Calculated properties

DFT-PBEsol gives antimony at the tellurium position (3-fold site) in In2Te3 [Cm] (on 1 of 21 sublattice sites) an a of 7.512 Å, a b of 13.09 Å, a unit-cell parameter c of 4.317 Å, a ⟨d⟩ from the doped site to its 3 NNs of 2.805 Å and a ΔV/V (per-atom volumes) of -0.705 %. DFT-r2SCAN predicts that the (110) surface of TaIrGe [F-43m] (10.5 Å film) has a mean NN distance of 2.531 Å, a slab thickness d between the centres of the outermost atoms of 8.612 Å and a minimum interatomic distance of 2.479 Å. HSE03 predicts that a neutral S interstitial in Pb2SSe [Pmmm] (24-atom cell) has a calculated width of the largest electronic gap close to E_F of 0.586 eV and a calculated HOMO-LUMO gap of 0.586 eV. Experiment gives undoped PbS0.5Se0.5 (alloy, Fm-3m) a band gap of 0.33 eV (300 K). optPBE-vdW predicts that Pb5GeSe6 [P-62m] (remark: doubtful: it includes the strain energy of another functional's geometry) has a PbSe–GeSe mixing energy (P63/mmc endmembers as reference) of 11.89 meV atom⁻¹. DFT-HSE06 gives stannite Cu2HgSnSe4 [I-42m] (remark: doubtful: it includes the strain energy of another functional's geometry) an E_form of -0.39 eV atom⁻¹. HSEsol gives Mn4FeNi5 [C2/m] a DOS within ~0.2 eV of E_F of 0.179 states/eV per atom, a spin polarization near the Fermi level of 35.43 % and a highest spin moment of any atom of 3.989 μB. DFT-r2SCAN gives the (1 1 1) surface of AuCu3-type YbSn3 (thickness t = 5.3 Å) (remark: doubtful) a DOS within ~0.2 eV of E_F of 0.528 states/eV per atom. DFT-r2SCAN gives the (11-20) surface of Pd2AgCuIn [R3m] (thickness t = 4.3 Å) a DOS within ~0.2 eV of E_F of 0.616 states/eV per atom. OFR2 gives iron at the vanadium position in zircon-type LaVO4 (on 1 of 6 sublattice sites) a total spin moment per cell of 3 μB and a highest spin moment of any atom of 2.050 μB. SevenNet-l3i5 (machine-learned potential) predicts that TiV3N4 [Pm-3m] has a bulk modulus B of 273 GPa. r2SCAN+D3(BJ) gives the (0 1 0) surface of MgPd6Zn5 [Cmmm] (thickness t = 12.3 Å) a surface formation energy of 1.94 J m-2. DFT-r2SCAN gives a neutral Cu interstitial in SrAuAs [P63/mmc] (24-atom cell) a maximum atomic displacement in the host lattice of 0.410 Å. DFT (LDA) gives BiInSe3 [Pnma] an electron effective mass of 0.35 m_e. DFT-r2SCAN predicts that the (0 1 0) surface of NbWMo2 [Immm] (thickness t = 9.0 Å) has a DOS within ~0.2 eV of E_F of 0.674 states/eV per atom. DFT-r2SCAN predicts that Rb4Li4SeSTe2 [I4mm] has a shear modulus (VRH average) of 12.71 GPa, a VRH-averaged elastic modulus E of 31.94 GPa, a max. Γ phonon freq. (computed cell) of 373.8 1/cm, a Rb2Li2SeTe–Rb2Li2STe mixing energy (P4mm endmembers as reference) of -0.169 meV atom⁻¹, a Voigt-Reuss-Hill Poisson ratio ν_VRH of 0.256 and a longitudinal sound velocity v_l (polycrystalline) of 3.314 km/s. DFT-HSE06 gives the (0 1 0) surface of Hf2S3 [C2/m] (thickness t = 10.6 Å) a DOS within ~0.2 eV of E_F of 0.355 states/eV per atom. DFT-r2SCAN predicts that a neutral molybdenum vacancy (site 1 of 2) in ordered TaW0.25Mo0.75 [Pmmm] (supercell size: 32 atoms) has a DOS within ~0.4 eV of E_F of 0.812 states/eV per atom. r2SCAN+rVV10 predicts that the (11-20) surface of Mo2CrRuN4 [P3m1] (4.2 Å film) has a calculated E_g of 0.00 eV. SCAN gives the (1 0 0) surface of LiAuS2 [C2/m] (thickness t = 6.7 Å) (remark: doubtful: it includes the strain energy of another functional's geometry) a surface formation energy of 0.23 J m-2. PET-MAD-S 1.6 (machine-learned potential) predicts that CsSnFBr2 [P21/m] has a lowest zone-center optical phonon frequency (negative if imaginary) of -27.54 1/cm. DFT-PBEsol gives K3NaH4S4 [P1] an E_form of -0.73 eV atom⁻¹. HSEsol predicts that the (10-10) surface of CdGa2HfO6 [P-3m1] (thickness t = 11.9 Å) has a conduction band minimum below the vacuum level of 3.86 eV. r2SCAN+rVV10 predicts that tungsten at the molybdenum position in Nb2MoRu [Fm-3m] (on 1 of 8 sublattice sites) has a substitution energy E_sub of 0.35 eV. PBE0 predicts that N substituting for O (site 5 of 7) in BaH2SiP4O14 [P-1] (7.14% N) has a calculated HOMO-LUMO gap of 4.685 eV and a total spin moment per cell of 1 μB. DFT-HSE06 predicts that VCr5Pd2 [P-4m2] has an E_form of 0.90 eV atom⁻¹. DFT-r2SCAN gives the (11-20) surface of CrTiSiN [R3m] (8.7 Å film) (remark: doubtful) a highest spin moment of any atom of 2.846 μB. r2SCAN+rVV10 gives selenium at the antimony position in Ba2HgSbBi [Cmc21] (on 1 of 6 sublattice sites) (remark: doubtful: it includes the strain energy of another functional's geometry) a substitution energy E_sub of -1.61 eV. v2-sregTM predicts that the (1 1 0) surface of ZrPtZn2 [F-43m] (thickness t = 8.9 Å) has a work function φ of 4.15 eV. AM05 gives MgSc4Zr [P4/mmm] a DOS within ~0.4 eV of E_F of 1.503 states/eV per atom. optPBE-vdW gives the (100) surface of Na2CrO4 [I-42m] (13.8 Å film) an ionization potential of 6.85 eV. AM05 gives indium at the cadmium position (site 3 of 6) in Cd3SSe2 [P3m1] (on 1 of 18 sublattice sites) a calculated width of the largest electronic gap close to E_F of 0.464 eV and a calculated HOMO-LUMO gap of 0.000 eV. DFT-PBEsol gives the (11-20) surface of Sc4SnBiN2 [P-6m2] (thickness t = 8.3 Å) a DOS within ~0.2 eV of E_F of 0.683 states/eV per atom.